First-principles data

Within SCAN+rVV10, NiSbAs (110) in Pmn21 (8.9 Å thin film) is found to have a density of states within about 0.2 eV of the Fermi energy of 0.220 states/eV per atom.

Within HSE06 hybrid DFT, the (010) face of copper germanium sulfide (Cu2GeS3) in Cmc21 (9.6 Å thin film) is found to have a calculated bandgap of 1.8 eV. As measured, bulk Cu2GeS3 (Cc) has a band gap of 1.59 eV (exciton photoluminescence).

A substitutional Fe impurity at the Co site in VCoPt2 in P4/mmm (1 out of 8) was studied in GGA-PBEsol (remark: doubtful), where its ΔE_sub equals -0.7 eV.

The (010) surface of Cd3ZnS3Se in Cm (4.1 Å film) was studied in GGA-PBEsol, where its specific surface energy equals 0.3 J/m².

Within r2SCAN meta-GGA, a substitutional W impurity at the Zr site (14-fold site) in Zr5Si3 in Fmmm (1 out of 20) is found to have a density of states within about 0.4 eV of the Fermi energy of 0.848 states/eV per atom.

Within GGA-PBEsol, N substituting for O (4-fold site) in SrAuO2 in C2/m (1 in 12) is found to have a total magnetization of the cell of 1 Bohr magnetons and a largest atomic spin magnetic moment of 0.493 Bohr magnetons.

MgScCu2 (110) in Fm-3m (8.9 Å thin film) was studied in GGA-PBEsol, where its work function equals 3.6 eV.

A substitutional P impurity at the O site in Ba3NiN2O in P4/mmm (1 out of 4) was studied in r2SCAN meta-GGA, where its cell parameter a equals 4.110 Å, its lattice parameter c equals 9.311 Å, its average distance from the dopant site to its 6 nearest neighbors equals 3.022 Å and its volume change per atom equals 4.774 %.